Mg3IrAu2 in P4/mmm by GGA-PBEsol => average volume per atom 16.3 A^3/atom
ordered MgSe0.4S0.2Te0.4 in Cm by PBEsol+D3(BJ) => average volume per atom 27.7 A^3/atom
Mo2Ru in Cmme by GAM => average volume per atom 15.2 A^3/atom
zirconium fluoride (ZrF4) in Fdd2 by SevenNet-0 (machine-learned potential) (remark: doubtful: it relaxed to a cell whose proportions differ from the given one's by over 8%) => average volume per atom 16.5 A^3/atom [experiment: ZrF4 (P42/m): volume = 12.04 Å³/atom (293 K, diffraction)]